Computed values

tungsten disulfide (WS$_{2}$), freestanding sheet, strained +2% along both in-plane axes by DFT (PBE) -> mean distance to the nearest neighbour 2.434 Å, height between the outermost atoms 3.099 Å, shortest distance from W to its first shell of neighbours 2.434 Å, longest distance from W to its first shell of neighbours 2.434 Å
ZrVN$_{2}$ [R$\bar{3}$m, #166], under an applied pressure of 2 GPa by r2SCAN+rVV10 -> theoretical band gap 0.00 eV
SnGeO$_{4}$ [P$\bar{4}$2$_{1}$m, #113] by SevenNet-l3i5 (machine-learned potential) -> bulk modulus 184 GPa
hexagonal tungsten trioxide [P6/mmm, #191], ε_[1$\bar{1}$00] = +2%, uniaxial by DFT (PBEsol) (remark: doubtful) -> hole mass (harmonic mean over directions) 1.865 m_e
Hf$_{2}$SnS$_{6}$, freestanding sheet by rev-vdW-DF2 -> theoretical band gap 1.06 eV
laffittite (AgHgAsS$_{3}$), +1.6% biaxial (010) strain at constant perpendicular cell length by HSE06@PBE -> theoretical smallest direct gap 2.349 eV [experiment: unstrained AgHgAsS3 (Cc): optical gap 1.9 eV (at an unstated temperature)]
AuFeOS [R3m] by rev-vdW-DF2 -> lattice constant a 2.865 Å, lattice constant c 24.88 Å, density 8.476 g/cm³, mean distance to the nearest neighbour 2.237 Å, shortest distance from Fe to its first shell of neighbours 1.924 Å, longest distance from Fe to its first shell of neighbours 1.924 Å
LiMn$_{2}$S$_{4}$ [Fd$\bar{3}$m, #227], ε_[110] = -2.25%, uniaxial by DFT (PBE) (remark: doubtful) -> density of states within about 0.4 eV of the Fermi level 0.481 states/eV per atom, spin polarisation near the Fermi level -68.39 %
titanium dioxide (TiO$_{2}$) [P6$_{2}$22, #180] by DFT (PBEsol) -> electron effective mass 1.15 m_e [experiment: TiO2 (anatase, I41/amd): electron mass 1 m_e (approximate)]
YAl$_{3}$N$_{4}$ [Cmmm, #65] by GW (G0W0@PBE) -> theoretical smallest direct gap 2.622 eV
TaMn2 [P63/mmc], -1% biaxial strain in the (10-10) plane by DFT (PBEsol) -> volume 12.6 Å³/atom [experiment: unstrained TaMn2 (P63/mmc): volume 13.26 Å³/atom (diffraction)]
alpha-tin monosulfide, ε_[001] = -0.5%, uniaxial by rev-vdW-DF2 (remark: doubtful) -> electron effective mass 0.19 m_e [experiment: unstrained SnS (Pnma): electron mass 0.45 m_e (density-of-states, approximate)]
In8Se7S [P3m1] by DFT-LDA -> volume 27.8 Å³/atom
manganese selenide (MnSe) [P6$_{3}$/mmc, #194], biaxial ε$_{∥}$ = +3.6%, (11$\bar{2}$0) plane by RPBE (remark: not the ground state) -> density of states within about 0.2 eV of the Fermi level 0.617 states/eV per atom, mean Fermi velocity 4.163 10⁵ m/s, spin polarisation near the Fermi level 6.21 %, largest spin moment on one atom 3.771 μB
CdSnO$_{2}$ [P4/nmm, #129] by DFT (PBE) -> density of states within about 0.2 eV of the Fermi level 0.197 states/eV per atom
Janus SnSSe by HSE06 hybrid DFT -> theoretical band gap 1.47 eV [experiment: SnSSe (alloy, P-3m1): band gap 1.59 eV (nanostructure, diffuse reflectance)]
bismuth antimonate (BiSbO$_{4}$) [Cmmm, #65], ε_[001] = +2.4%, uniaxial by GW (G0W0@PBE) -> theoretical band gap 1.50 eV
Zn2SSe [P3m1] by rev-vdW-DF2 -> theoretical smallest direct gap 1.355 eV
rock-salt yttrium nitride by HSE06 hybrid DFT -> theoretical smallest direct gap 1.477 eV [experiment: smallest direct gap 1.45 eV (powder, optical absorption edge)]
ZrTi3S8 [C222], -1.5% biaxial strain in the (001) plane, other dimensions held by DFT-LDA -> density of states within about 0.4 eV of the Fermi level 0.273 states/eV per atom
B1 tantalum carbide by DFT (PBE) -> density of states within about 0.2 eV of the Fermi level 0.321 states/eV per atom, mean Fermi velocity 9.470 10⁵ m/s
praseodymium(III) oxide (Pr$_{2}$O$_{3}$) [P$\bar{3}$m1, #164], ε_[0001] = +1%, uniaxial by MS2 -> largest spin moment on one atom 1.886 μB
magnesium germanium nitride (MgGeN$_{2}$) [R$\bar{3}$m, #166] by PET-MAD-S 1.6 (machine-learned potential) -> elastic constant C44 142.3 GPa, Poisson's ratio (Hill average) 0.202, longitudinal speed of sound in a polycrystal 8.653 km/s, transverse speed of sound in a polycrystal 5.289 km/s, elastic Debye temperature 825.4 K
AgScF4 [R-3m] by r2SCAN meta-GGA -> density 4.846 g/cm³, mean distance to the nearest neighbour 2.153 Å, lattice constant a 3.739 Å, lattice constant c 19.42 Å, mean distance from the Ag site to its 8 nearest neighbours 2.559 Å
MgZnSnSe$_{4}$ [C2/m, #12] by DFT-LDA (remark: doubtful: it includes the strain energy of another functional's geometry) -> formation energy -0.52 eV/atom
α-quartz SiO2 [P3221], +3% uniaxial strain along [1-100] by non-SCC DFTB (tight binding) -> lowest optical phonon at the zone centre (negative if imaginary) 91.45 cm⁻¹
hcp Au [P63/mmc], -1.6% biaxial strain in the (11-20) plane by EAM (force field) -> energy relative to the unstrained cell 3.316 meV/atom, mean in-plane stress, positive in tension -1.775 GPa
ZrTi$_{3}$Si$_{4}$ [Pm, #6], -3% biaxial (001) strain at constant perpendicular cell length by PET-OMat-S (machine-learned potential) -> energy relative to the unstrained cell 32.67 meV/atom, mean in-plane stress, positive in tension -11.90 GPa
wurtzite gallium arsenide by GFN1-xTB (tight binding) (remark: without LO-TO splitting) -> highest zone-center phonon 216 cm-1 [experiment: GaAs (P63mc): highest zone-centre phonon 267 cm⁻¹ (nanostructure, Raman scattering at room temperature)]
NbCo [Pm$\bar{3}$m, #221] by DFT (PBEsol) -> density 8.973 g/cm³, mean distance to the nearest neighbour 2.633 Å, lattice constant a 3.040 Å, mean distance from the Nb site to its 8 nearest neighbours 2.633 Å
iron selenide (FeSe), freestanding sheet, strained -2% along both in-plane axes by DFT (PBEsol) (remark: doubtful) -> mean distance to the nearest neighbour 2.274 Å, height between the outermost atoms 2.847 Å, shortest distance from Fe to its first shell of neighbours 2.274 Å, longest distance from Fe to its first shell of neighbours 2.508 Å
alumina (Al$_{2}$O$_{3}$) [R$\bar{3}$, #148], biaxial ε$_{∥}$ = -1.5%, (0001) plane by DFT (PBE) -> static dielectric constant 9.2 [experiment: unstrained Al2O3 (alumina): static permittivity 9.8 (at 100 MHz)]